Computed values

Sc1 Si3 (I4/mmm) by DFT-r2SCAN -> V/N 15.7 Å³ per atom
Mg2NiSn (P63/mmc) by DFT-r2SCAN -> V/N 18.1 Å³ per atom
Co1 Rh1 Te6 Zr1 (Cm) by r2SCAN+rVV10 -> V/N 26.1 Å³ per atom
Bi1 Cr1 Nd3 Tb3 Te1 (P-6) by DFT-r2SCAN -> V/N 30.4 Å³ per atom
Ir2 O6 W1 (P2/c) by B3LYP -> V/N 11.2 Å³ per atom
F7 La1 Ru1 (P2_1/c) by r2SCAN+rVV10 -> V/N 14.0 Å³ per atom
Bi2 Sb2 Te3 (R-3m) by r2SCAN+rVV10 -> V/N 33.8 Å³ per atom
La2PNSe4 (P21) by r2SCAN+rVV10 -> V/N 23.4 Å³ per atom
CaNiAu5As3 (I4mm) by DFT-r2SCAN -> V/N 19.5 Å³ per atom
Ta3Ge (P42/n) by DFT-r2SCAN -> V/N 17.2 Å³ per atom
Cr18 Ta7 Ti3 V2 (R3m) by DFT-r2SCAN -> V/N 13.6 Å³ per atom
Ag2 Nb1 O6 Sb1 (C2/m) by DFT-r2SCAN -> V/N 14.2 Å³ per atom
Mo1 O6 Tl2 (P-1) by DFT-r2SCAN -> V/N 13.2 Å³ per atom
BiB2Se6 (P-1) by r2SCAN+rVV10 -> V/N 27.8 Å³ per atom
Cr1 Mn1 Na1 O4 (Imma) by r2SCAN+U -> V/N 10.9 Å³ per atom
Pb2 S1 (P6_3/mmc) by r2SCAN+rVV10 -> V/N 26.8 Å³ per atom
Cu1 Fe1 O5 Rh2 (P-6m2) by r2SCAN+U -> V/N 11.3 Å³ per atom
CoGaAl2 (P-3m1) by DFT-r2SCAN -> V/N 16.8 Å³ per atom
Cr1 O5 Pt1 Y1 (P2_1/c) by r2SCAN+U -> V/N 11.1 Å³ per atom
F7 La1 V1 (P2_1/c) by r2SCAN+U+rVV10 -> V/N 12.0 Å³ per atom
Cu2CoSe3 (Cc) by HSE06+D3 -> V/N 20.1 Å³ per atom
Cu3 In1 O6 (P-3m1) by DFT-r2SCAN -> V/N 11.5 Å³ per atom
Co1 Mn1 N1 (P4/mmm) by DFT-r2SCAN -> V/N 10.3 Å³ per atom
Si8 V2 W5 (Cmme), nonmagnetic calculation by DFT-r2SCAN -> V/N 13.9 Å³ per atom
Ge1 O5 Si1 Zn1 (Pnnm) by DFT-r2SCAN -> V/N 11.7 Å³ per atom
Ba1 Ho1 Li3 O4 (P-42m) by DFT-r2SCAN -> V/N 15.1 Å³ per atom
Cu3 Te4 Zn1 (P3m1) by r2SCAN+rVV10 -> V/N 25.3 Å³ per atom
Ca5 H19 Ni16 (P4/mmm) by DFT-r2SCAN -> V/N 8.6 Å³ per atom
Ag1 Bi1 Te2 (R-3m) by r2SCAN+rVV10 -> V/N 29.0 Å³ per atom; vs experimental value: Ag1 Bi1 Te2 (P-3m1): volume = 29.89 Å³/atom (diffraction)
W2FeB2 (P4/mbm) by DFT-r2SCAN -> V/N 10.5 Å³ per atom
O6 Ru2 W1 (P2/c) by DFT-r2SCAN -> V/N 10.5 Å³ per atom
Al1 H4 Li1 (Pnma) by DFT-r2SCAN -> V/N 11.4 Å³ per atom; vs experimental value: Al1 H4 Li1 (P21/c): volume = 11.47 Å³/atom (diffraction)